Pd2Cu5Sn (P4/mmm); DFT-r2SCAN; volume: 14 Å³ per atom
AlH₃TeO₆ (P6₃, no. 173); r2SCAN+rVV10; volume: 10 Å³ per atom
TcBr4 (P2/c); r2SCAN+rVV10; volume: 29 Å³ per atom; vs lab value: TcBr4 (Pbca): volume = 28.38 Å³/atom (157 K, diffraction)
CrRuSbO₆ (P4₂nm, no. 102); r2SCAN+U; volume: 11 Å³ per atom
BaCd(CO₃)₂ (P6₃/m, no. 176); DFT-r2SCAN; volume: 14 Å³ per atom
NaFe₁₁O₁₆ (Cm, no. 8); r2SCAN+U; volume: 11 Å³ per atom
PbMg₂I₆ (P3̄1m, no. 162); HSE06+D3; volume: 36 Å³ per atom
potassium tetrachlorochromate(II) (Cmce, no. 64); r2SCAN+rVV10; volume: 27 Å³ per atom
Zn₃FeInO₆ (R3m, no. 160); r2SCAN+U; volume: 12 Å³ per atom
Rb2CoGaS4 (C2); DFT-r2SCAN; volume: 28 Å³ per atom
ThNiAl₂Si (I4mm, no. 107); DFT-r2SCAN; volume: 18 Å³ per atom
Nb₃Co₄Sb₄ (P4̄3m, no. 215); DFT-PBE; volume: 19 Å³ per atom
NaBa₂InO₂(O₂)₂ (C2, no. 5); DFT-r2SCAN; volume: 15 Å³ per atom
Ag₇GeO₄ (F4̄3m, no. 216); DFT-r2SCAN; volume: 18 Å³ per atom
La₂MoO₆ (I4̄2m, no. 121); DFT-PBE; volume: 17 Å³ per atom; vs lab value: volume = 14.85 Å³/atom (diffraction)
PtSbI (P42/mmc); r2SCAN+rVV10; volume: 30 Å³ per atom
Sc₂MoB₆ (R3̄m, no. 166); DFT-PBE; volume: 9 Å³ per atom
Ba₈(O₂)₉ (Immm, no. 71); DFT-r2SCAN; volume: 16 Å³ per atom
Ca2Ni3Ga (C2/m); DFT-r2SCAN; volume: 16 Å³ per atom
rhodium monohydride (Fm3̄m, no. 225); DFT-PBE; volume: 8 Å³ per atom
Mn3OF4 (C2/c); r2SCAN+U; volume: 13 Å³ per atom
KVMoO₆ (Pnma, no. 62); DFT-r2SCAN; volume: 14 Å³ per atom
Li₁₁Co₆O₁₈ (Fdd2, no. 43); r2SCAN+U; volume: 8 Å³ per atom
HoInH (P4/mmm, no. 123); DFT-r2SCAN; volume: 18 Å³ per atom
Cs₂PtAu₂(CN)₄ (P1̄, no. 2); r2SCANh; volume: 23 Å³ per atom
tin selenide (P4/nmm, no. 129); vdW-DF-cx; volume: 27 Å³ per atom; vs lab value: SnSe (Fm-3m): volume = 27.27 Å³/atom (diffraction)
La3TiAu2Bi3 (P63/mcm); r2SCAN+rVV10; volume: 27 Å³ per atom
lanthanum tungsten nitride (C2/m, no. 12); DFT-r2SCAN; volume: 20 Å³ per atom
NiTe6O13 (R-3); r2SCAN+U; volume: 14 Å³ per atom; vs lab value: volume = 14.03 Å³/atom (298 K, diffraction)
CeW₂B₆ (Immm, no. 71); DFT-r2SCAN; volume: 10 Å³ per atom
Sr₂RhTaO₆ (P2₁/c, no. 14); DFT-PBE; volume: 13 Å³ per atom
SrCaCu₂P₂ (P6₃/mmc, no. 194); DFT-HSE06; volume: 20 Å³ per atom